DFT results

| crystal | space group | case | theory | remark | result | experiment |
|---|---|---|---|---|---|---|
| aluminum bromide | C2/m, #12 | 2D form, number of layers: 2 | r²SCAN+rVV10 | - | cleavage energy Ecl 0.2 J/m² | - |
| monoclinic copper(II) fluoride | P2₁/c, #14 | - | DFT (PBEsol) | - | density of states N(E) averaged over approximately EF ± 0.2 eV 0.853 states/eV per atom | - |
| Hf₂MnAs₂ | Cm, #8 | - | DFT (PBE) | - | calculated energy gap 0.0 eV | - |
| gallium telluride | R3m, #160 | 2D form, number of layers: 2 | DFT-LDA | doubtful | VBM depth below vacuum 5.0 eV | GaTe (C2/m): ionisation energy = 4.95 eV |
| Zr2Sn2S5Se3 | Cm | P substituting for S (site 2 of 3), 1 in 10 | SevenNet-0 (machine-learned potential) | - | ΔE_sub 1.4 eV | - |
| GdY5 | Amm2 | - | DFT (PBEsol) | - | unit cell dimension a 5.609 angstrom; lattice parameter b 3.585 angstrom; length of lattice vector c 18.64 angstrom; ρ 5.333 g/cm3; mean nearest-neighbor separation 3.483 angstrom; smallest interatomic separation 3.481 angstrom | - |
| K₄HgAs₂ | R3̄m, #166 | - | DFT (PBEsol) | - | average volume per atom 37 A^3/atom | volume = 37.93 Å³/atom (diffraction) |
| InAlPAs | R3m, #160 | neutral As-on-In antisite, 28-atom supercell | rSCAN | - | calculated widest band gap in the vicinity of the Fermi level 0.867 eV; calculated energy of the lowest unoccupied state relative to the highest occupied state 0.867 eV | - |
| SnGe₄Si | Imm2, #44 | (010) facet, 8.2 Å film with H-terminated surfaces | DFT (PBEsol) | - | slab thickness between the outermost non-H nuclei 6.194 angstrom; smallest separation between two non-hydrogen atoms 2.428 angstrom | - |
| hexagonal niobium disilicide | - | (0001) facet, 8.8 Å thin film | DFT (PBE) | - | density of states N(E) averaged over approximately EF ± 0.2 eV 0.769 states/eV per atom | - |
| CoNiCu | Imm2, #44 | (010) facet, 3.6 Å thin film | DFT (PBE) | - | net magnetization 0.8 Bohr magnetons per atom | - |
| SnCuO₂ | P4mm, #99 | 2D form, number of layers: 2 | PBE+D3(BJ) | doubtful | E_vac − EF 5.0 eV | - |
| C49 TiSi2 | Cmcm | (100) surface, 3.5 Å film | DFT-LDA | - | density of states N(E) averaged over approximately EF ± 0.2 eV 1.191 states/eV per atom | - |
| GaAlN2 | P3m1 | (11-20) surface, 7.9 Å film | DFT (PBE) | - | electron affinity (EA) 3.5 eV | - |
| delafossite PdCoO2 | R-3m | - | SevenNet-0 (machine-learned potential) | - | average volume per atom 12 A^3/atom | - |
| gallium bismuthide | P4/nmm, #129 | (100) facet, 11.7 Å thin film | BLYP | - | E_vac − EF 3.9 eV | - |
| Y2GaInN4 | R-3m | (11-20) surface, 5.0 Å film | DFT (PBEsol) | - | electron affinity (EA) 3.5 eV | - |
| YSc₂N₃ | P3̄m1, #164 | - | DFT-LDA | - | density of states N(E) averaged over approximately EF ± 0.2 eV 0.034 states/eV per atom | - |
| Mg₂ZnO₃ | P2₁/m, #11 | (100) facet, 5.1 Å thin film | PBEsol+D3(BJ) | - | electron affinity (EA) 5.6 eV | - |
| WMoTe4 | Cm | - | hybrid DFT (HSE06) | - | calculated direct gap Eg,dir 1.435 eV | - |
| ordered ReSi₀.₅Ge₀.₅ | P2₁, #4 | (100) facet, 14.6 Å thin film | DFT (PBE) | - | mean nearest-neighbor separation 2.472 angstrom; film thickness measured between the outermost atomic centers 13.64 angstrom; smallest interatomic separation 2.413 angstrom | - |
| CdMgSTe | P3m1, #156 | (112̄0) facet, 8.6 Å thin film | PET-MAD-S 1.6 (machine-learned potential) | - | surface energy per unit area 0.3 J/m² | - |
| MoSSe | Imm2, #44 | 2D form, number of layers: 2 | SCAN | doubtful | average electron effective mass 0.59 m_e | - |
| Fe₂AsI | P4mm, #99 | - | PBE+rVV10L | - | calculated energy gap 0.0 eV | - |
| ordered Mg₀.₅Zn₀.₅Te | Cm, #8 | - | DFT (PBE) | - | unit cell dimension a 14.86 angstrom; lattice parameter b 4.473 angstrom; length of lattice vector c 7.804 angstrom; β (conventional cell) 99.82 deg | - |
| NbV₂Si₆ | C222, #21 | (001) facet, 6.4 Å thin film | DFT (PBE) | - | mean nearest-neighbor separation 2.521 angstrom; film thickness measured between the outermost atomic centers 4.486 angstrom; smallest interatomic separation 2.446 angstrom | - |
| NiAl2O4 | Fd-3m | Cu substituting for Ni, 1 in 4 | hybrid DFT (HSE06) | - | total magnetization of the cell 7 μB; highest spin moment of any atom 1.859 μB | - |
| Hf₂TiZrO₈ | P4̄2m, #111 | - | hybrid DFT (HSE06) | doubtful: it includes the strain energy of another functional's geometry | energy relative to the composition-weighted average of Hf₃ZrO₈ and Ti₃ZrO₈ in their P4̄2m forms -34.52 meV/atom | - |
| lutetium fluoride | P3̄m1, #164 | (112̄0) facet, 3.9 Å thin film | DFT (PBE) | doubtful | calculated energy gap 6.6 eV | - |
| Hg4STe3 | Pmm2 | neutral H interstitial, 32-atom cell, from the pure elements | DFT (PBE) | doubtful: it includes the strain energy of another functional's geometry | E_form 0.8 eV | - |
| Zr₂TiSSe₅ | Cm, #8 | 2D form, 1L nanosheet | PBE+D3(BJ) | - | electron affinity (EA) 5.3 eV | - |
| silicon phosphide | C2/m, #12 | - | HSE06@PBE | - | calculated energy gap 1.5 eV | SiP (Cmc21): band gap = 1.71 eV |